C5H7N3O4 (P-1): theory against experiment

Volume
- calculated, r²SCAN+rVV10: 9.25 Å³/atom
- expt.: 9.92 Å³/atom (173 K, diffraction)